Simulation summary

Ti4CoCu8Al3 (P4/mmm), -0.8% biaxial strain in the (001) plane by r²SCAN (remark: doubtful) -> mean atomic volume 13.3 Å³ per atom
Ta4MoTe10 (R3m) by rVV10 -> mean atomic volume 27.8 Å³ per atom
InAl7N2P6 (Pmm2), +1.2% uniaxial strain along [010] by r²SCAN-L -> mean atomic volume 18.1 Å³ per atom
trigonal Co2Cu3In5 (P3m1) by r²SCAN -> mean atomic volume 17.9 Å³ per atom
tetragonal TaTiMoPd (P4mm) by optB88-vdW -> mean atomic volume 16.3 Å³ per atom
infinite-layer SrCuO2 (P4/mmm), -1.2% (100) biaxial strain by GGA-PBEsol -> mean atomic volume 12.7 Å³ per atom
cubic Y2Si2O7 (YDS) (Fd-3m), +1% uniaxial deformation along [110] by PET-MAD-S 1.6 (machine-learned potential) -> mean atomic volume 10.2 Å³ per atom; vs lab value: unstrained Y2Si2O7 (C2/m): volume 12.92 Å³/atom (280 K, diffraction)
orthorhombic Ru3NiAl4 (Cmmm) by GGA-PBEsol -> mean atomic volume 12.9 Å³ per atom
orthorhombic Ag3In5 (Pmmm) by r²SCAN -> mean atomic volume 21.9 Å³ per atom
SnPt3S4Se4 (P3m1), at 1 GPa by r²SCAN+D3(BJ) -> mean atomic volume 20.4 Å³ per atom
orthorhombic WTiMo2Te8 (Imm2), +2.4% uniaxial deformation along [010] by rev-vdW-DF2 -> mean atomic volume 26.1 Å³ per atom
rhombohedral Au5Sn (R32), +3% (0001) biaxial strain by HSE -> mean atomic volume 18.7 Å³ per atom; vs lab value: unstrained Au5Sn (R32): volume 17.88 Å³/atom (diffraction)
Zr2CoNiSb2 (P-4m2) by optB88-vdW -> mean atomic volume 19.1 Å³ per atom
rhombohedral VMoF6 (R-3) by r²SCAN -> mean atomic volume 13.2 Å³ per atom
tetragonal LuScCu2O2Se2 (P4mm), 20 GPa by HSE -> mean atomic volume 13.2 Å³ per atom
C5FeS5 (C2/c) by LDA+U -> mean atomic volume 18.5 Å³ per atom
Ge3Bi2Se6 (R3m) by rev-vdW-DF2 -> mean atomic volume 25.8 Å³ per atom
cubic double perovskite Sr2WCdO6 (Fm-3m) by SevenNet-l3i5 (machine-learned potential) -> mean atomic volume 14.6 Å³ per atom
cubic tungstic oxide by LDA -> mean atomic volume 13.6 Å³ per atom; vs lab value: WO3 (P21/c): volume 13.22 Å³/atom (diffraction)
trigonal Hf2PtS6 (P-3m1) by PET-OMat-S+D3(BJ) (machine-learned potential) -> mean atomic volume 20.2 Å³ per atom
SmSb2O4Cl (P4/mmm) by HSE -> mean atomic volume 15.9 Å³ per atom
orthorhombic AuGe4 (Ccce) by GGA-PBEsol -> mean atomic volume 18.6 Å³ per atom
tetragonal Cs3MnO4 (I-42m) by GGA-PBEsol -> mean atomic volume 23.2 Å³ per atom
D019 Ni3Sn, +2% uniaxial deformation along [11-20] by GGA-PBEsol -> mean atomic volume 12.5 Å³ per atom; vs lab value: unstrained Ni3Sn (P63/mmc): volume 12.89 Å³/atom (diffraction)